Benchmark for scheelite-type EuVO4

Bulk modulus
- measured: 135 GPa (powder, high-pressure XRD in methanol-ethanol-water)
- calculated, DFT-r2SCAN: 138 GPa